We ran DFT (PBE) on Pt3 W1 [No. 139] (-1.5% equibiaxial strain in (001)) and found that its lowest q = 0 optical phonon frequency ν_opt (minus sign if imaginary) is 106.3 cm-1.

When Co3 Ge1 Ni5 Si3 [No. 6] (+1.12% [001]/[100] shear strain) is calculated with PET-OMat-S (machine-learned potential), the strain energy is 0.291 meV per atom and the shear stress τ is 0.735 GPa.

We ran r2SCAN+D3(BJ) on Cd1 Ga1 In3 O8 Zn1 [No. 160] and found that its average volume per atom is 12.6 Å3/atom.

When B8 Co6 W7 [No. 175] is calculated with DFT (PBE), the formation energy is -0.31 eV/atom.

We ran DFT (PBE) on O9 Sn1 Sr3 Ti2 [No. 123] (uniaxially strained by +2.4% along [100]) and found that its theoretical electronic band gap is 1.76 eV.

We ran DFT (r2SCAN) on FeCoNb2O8 [Cm] and found that its total magnetic moment per atom is 0.08 Bohr magnetons per atom.

When TaN (P-6m2) is measured, the bulk modulus is 351 GPa (powder, in situ high-pressure X-ray diffraction). When WC-type tantalum nitride is calculated with DFT (PBEsol), the B0 is 365 GPa.

When Ge1 Si5 [No. 156] is calculated with WC, the formation energy is 0.01 eV/atom.